Computed values

PBE+D3 predicts that ordered InTe0.25Se0.25S0.5 [No. 156] ((0001)-plane biaxial strain: +3%, cell clamped out of plane) has a theoretical lowest direct bandgap of 0.354 eV.
r2SCAN predicts that delafossite CuTaN2 [R-3m] (-1.2% biaxial strain in the (0001) plane) has a theoretical lowest direct bandgap of 0.924 eV.
HSE06 predicts that a 2D sheet of Bi2Te2S has a theoretical lowest direct bandgap of 1.773 eV.
PBE0 gives B1 barium selenide (uniaxial strain ε = +1.2% along [111]) a theoretical lowest direct bandgap of 3.773 eV. As measured, unstrained BaSe (NaCl type, Fm-3m) has a smallest direct gap of 3.66 eV (single crystal, 2 K, direct gap at X point).
LDA gives a 2D sheet of ordered GaTe0.5Se0.5 a theoretical lowest direct bandgap of 1.195 eV.
PBEsol gives Y2GeSiO7 [Pm] (+1% biaxial strain in the (001) plane) a theoretical lowest direct bandgap of 4.065 eV.
PBEsol+D3 predicts that wurtzite zinc selenide [No. 186] (+2% equibiaxial strain in (0001)) has a theoretical lowest direct bandgap of 1.383 eV. When unstrained ZnSe (wurtzite, P63mc) is measured, the band gap is 2.8 eV (0 K, direct).
HSE06@PBE gives BiZrBaNaO6 [No. 216] (+0.5% equibiaxial strain in (001)) a theoretical lowest direct bandgap of 3.095 eV.
HSE06@PBE predicts that anatase hafnium oxide (at a pressure of 9 GPa) has a theoretical lowest direct bandgap of 6.602 eV. In the lab, HfO2 (phase not stated) at ambient pressure shows a smallest direct gap of 5.9 eV.
HSE06@PBE gives AlY3O6 [No. 8] (+1.2% equibiaxial strain in (001)) a theoretical lowest direct bandgap of 5.522 eV.
HSE06@PBE predicts that Sn2HfGeP4 [Cm] has a theoretical lowest direct bandgap of 1.242 eV.
GW (G₀W₀@PBE) gives SrCl2 (strontium chloride) [No. 58] a theoretical lowest direct bandgap of 7.929 eV. Experiment gives SrCl2 (Fm-3m) a band gap of 7.5 eV.
HSE06@PBE gives a sheet of Hf2TeSeS2 a theoretical lowest direct bandgap of 1.532 eV.
HSE06@PBE predicts that YIn2GaO6 [R3] (on the lattice of BiIn2GaO6) has a theoretical lowest direct bandgap of 3.370 eV.
HSE06 predicts that Al2InSb3 [No. 156] has a theoretical lowest direct bandgap of 1.540 eV.
optB88-vdW gives Mg4H2O5 [No. 164] (uniaxial strain ε = +0.5% along [1-100]) a theoretical lowest direct bandgap of 4.489 eV.
PBE gives AlGaInP3 [No. 8] (at a pressure of 2 GPa) a theoretical lowest direct bandgap of 1.634 eV.
HSE06@PBE gives Zr2LaNaO6 [No. 25] (at a pressure of 6 GPa) a theoretical lowest direct bandgap of 5.662 eV.
GLLB-SC predicts that wurtzite lithium iodide ((0001)-plane biaxial strain: -2.25%, cell clamped out of plane) has a theoretical lowest direct bandgap of 7.420 eV. Experiment gives LiI (P63mc) an optical gap of 6.12 eV (film, exciton spectrum).
r2SCAN predicts that WTiLi2O6 [No. 146] (uniaxial strain ε = -2.25% along [0001]) has a theoretical lowest direct bandgap of 3.315 eV.
PBE0 predicts that cuprite (cuprous oxide) (+3% equibiaxial strain in (111)) has a theoretical lowest direct bandgap of 2.642 eV. As measured, unstrained Cu2O (Pn-3m) has a band gap of 2.16 eV.
PBEsol predicts that Al4Ga2As3Sb3 [No. 8] (+6.75% [100]/[010] shear strain) has a theoretical lowest direct bandgap of 0.234 eV.
PBEsol predicts that AlGa2As3 [No. 119] has a theoretical lowest direct bandgap of 0.828 eV.
PBE predicts that ordered PbZr0.5Ti0.5O3 [No. 25] (+3.6% equibiaxial strain in (001)) has a theoretical lowest direct bandgap of 2.384 eV.